Computed values

GeSi₅ (P3m1) by DFT-HSE06 => calculated electronic band gap 1.2 eV
CrVO4-type PVO₄ (Cmcm), spins antiparallel between neighbouring (001) planes by DFT-HSE06 => calculated electronic band gap 3.3 eV
K₂NaCl₃ (I4/mmm), -1% equibiaxial strain in (001) by DFT-r2SCAN => calculated electronic band gap 5.6 eV
NiBi₂PbO₆ (R3) by PBEsol0 => calculated electronic band gap 3.2 eV
Au₃Cu₂Ag₃ (P4̄m2) by DFT (LDA) => calculated electronic band gap 0.0 eV
Hf₂Si₂SeS (P4mm), +0.5% uniaxial deformation along [001] by DFT-HSE06 => calculated electronic band gap 0.0 eV
BiTeCl (P6₃mc) by rVV10 => calculated electronic band gap 1.0 eV; vs measured: band gap = 0.77 eV (an absorption edge that doping may raise slightly, at 5 K, by infrared transmission, on thin flakes)
AlB₅P₆ (P6̄2m) by PBE0@PBE => calculated electronic band gap 1.4 eV
Ba₄CaZr₅O₁₅ (Cmmm), +2% axial strain along [001] at fixed cross-section by DFT-PBE => calculated electronic band gap 3.1 eV
delta-AuSn (P63/mmc) by DFT-PBE => calculated electronic band gap 0.0 eV; vs measured: band gap = 0 eV (B8_1, a metal, no gap)
CrCl₃, freestanding sheet by DFT-HSE06 => calculated electronic band gap 3.9 eV
In₂AlP₂Sb (P3m1) by DFT-PBEsol => calculated electronic band gap 0.0 eV